Computed values

MgRu2O6 [P42/mnm]
functional: DFT-HSE06
formation enthalpy: -1.34 eV/atom

La2PdAg2Bi4 [Cmcm]
functional: r2SCAN+rVV10
density: 10.03 g/cm³
decomposition energy (negative if stable): 25 meV/atom
cohesive energy: 3.93 eV/atom
density of states at the Fermi level: 0.44 per eV per atom

monoclinic Cr₂SnTe₅ [P2₁/m]
functional: r2SCAN+rVV10
formation enthalpy: -0.32 eV/atom

orthorhombic CuGe₃ [Pmma]
functional: DFT-r2SCAN
computed energy gap: 0.00 eV

monoclinic NiTiSiO₅ [P2₁/m]
functional: r2SCAN+U
atomic volume: 11.8 A^3/atom

monoclinic NaZnAl₂N₃ [P2₁/c]
functional: DFT-r2SCAN
atomic volume: 11.5 A^3/atom

orthorhombic NiPd₂Se(010) surface [Cmcm], no spin
functional: DFT-r2SCAN
surface energy σ: 0.71 J m⁻²

YB4 [P4/mbm]
functional: DFT-r2SCAN
atomic volume: 10.1 A^3/atom
measured: volume 10.16 Å³/atom (diffraction)

triclinic TaS₃ [P1̄]
functional: r2SCAN+rVV10
magnetization M: 0.00 μB/atom

Ti2MnFeRuCu [P4/nmm]
functional: DFT-r2SCAN
density: 7.54 g/cm³
decomposition energy (negative if stable): 49 meV/atom
cohesive energy: 4.92 eV/atom
density of states at the Fermi level: 0.40 per eV per atom

SrCaAu2As2 [P-62m]
functional: r2SCAN+rVV10
density: 8.52 g/cm³
decomposition energy (negative if stable): 111 meV/atom
cohesive energy: 3.89 eV/atom
density of states at the Fermi level: 0.02 per eV per atom

orthorhombic InGaTiO₅ [Pnma]
functional: r2SCAN+U
magnetization M: 0.00 μB/atom

Zn2ZrO4 [Pc]
functional: DFT-r2SCAN
magnetization M: 0.00 μB/atom

orthorhombic BiGa₂O₅ [Pnnm]
functional: r2SCAN+rVV10
magnetization M: 0.00 μB/atom

orthorhombic Fr₂Nd₂MgCdPo₆ [Amm2]
functional: r2SCANh
atomic volume: 43.0 A^3/atom

rhombohedral LiVF₃ [R3c]
functional: r2SCAN+U
shear elastic modulus: 32 GPa
Young's modulus: 84 GPa

monoclinic Mg₃MnVO₅ [Cm]
functional: r2SCAN+U
atomic volume: 9.8 A^3/atom

HfCuAg2 [P4]
functional: DFT-r2SCAN
formation enthalpy: 0.05 eV/atom

tetragonal Mn₂CoBe [P4₂/mnm]
functional: DFT-r2SCAN
atomic volume: 11.4 A^3/atom

orthorhombic CaFeScO₄ [Pnma]
functional: r2SCAN+U
computed energy gap: 3.22 eV

tetragonal ThGaSi [I4₁md]
functional: DFT-r2SCAN
compression modulus: 105 GPa

orthorhombic Ba₂MoN₂ [Pnma]
functional: PET-MAD, harmonic, on a structure that the potential relaxed and DFT didn't
frequency of the softest zone-centre optic mode with a machine-learning interatomic potential (negative when imaginary): 49 cm⁻¹
ML-potential frequency of the top Gamma-point phonon excluding the LO shift: 753 cm⁻¹
phonon ω_min over cell-doubling q (ML potential, < 0 if imaginary): 25 cm⁻¹
largest imaginary phonon frequency from a machine-learning potential (given as negative, 0 if none): 0 cm⁻¹
MLIP maximum phonon frequency: 753 cm⁻¹
first moment of the normalised phonon DOS from a machine-learned potential: 222 cm⁻¹

triclinic LiFeP₂O₇ [P1]
functional: r2SCAN+U
compression modulus: 81 GPa

CeNi2 [Fd-3m]
functional: DFT-r2SCAN
compression modulus: 134 GPa